Simulation summary

r2SCAN+rVV10 predicts that HfSnS4 in P2/m has a calculated smallest direct gap of 1.100 eV.
PBE0@PBE predicts that monoclinic HgZn3S4 in Pm has a calculated smallest direct gap of 2.978 eV.
HSE06@PBE gives cubic CsGeBr3 in Pm-3m a calculated smallest direct gap of 1.287 eV.
DFT-HSE06 gives In3AlSb2As2 in C2 (+0.8% biaxial strain in the (100) plane) a calculated smallest direct gap of 0.515 eV.
r2SCAN+D3(BJ) predicts that an isolated sheet of Zn2PBr (uniaxial strain εxx = -0.75%, x ∥ shortest lattice vector) has a calculated smallest direct gap of 0.630 eV.
B3LYP predicts that orthorhombic Ba4Ti3O10 in Cmce has a calculated smallest direct gap of 3.772 eV.
DFT-PBE predicts that monoclinic GeSi2O6 in C2 (-0.75% isotropic strain within the (100) plane) has a calculated smallest direct gap of 4.590 eV.
DFT-r2SCAN gives orthorhombic SnSi3Ge4 in Amm2 (+2.4% isotropic strain within the (001) plane) a calculated smallest direct gap of 0.254 eV.
DFT-PBEsol gives monoclinic GeSnO4 in P21 a calculated smallest direct gap of 2.554 eV.
PBE0@PBE predicts that orthorhombic SrZrO3 in Cmcm (-2.25% isotropic strain within the (001) plane) has a calculated smallest direct gap of 6.058 eV.
PBE0 gives wurtzite SiGe in P63mc (+4.5% biaxial strain in the (0001) plane, other dimensions held) a calculated smallest direct gap of 1.053 eV.
DFT-PBE predicts that rhombohedral YAlO3 in R-3 has a calculated smallest direct gap of 4.926 eV.
DFT-r2SCAN predicts that layered hexagonal AlN in P63/mmc (started as P63/mmc) has a calculated smallest direct gap of 4.018 eV. Experiment gives AlN (F-43m) a smallest direct gap of 5.93 eV (film, spectroscopic ellipsometry).
PBE0 predicts that chalcopyrite ZnSnAs2 in I-42d has a calculated smallest direct gap of 1.248 eV. In experiments on ZnSnAs2 (I-42d), the band gap is 0.7 eV.
DFT-PBE gives MgH4O2Cl2 in C2/m (+1.12% shear strain between [001] and [010]) a calculated smallest direct gap of 5.435 eV.
DFT (LDA) gives hexagonal W2SSe3 in P-6m2 a calculated smallest direct gap of 1.051 eV.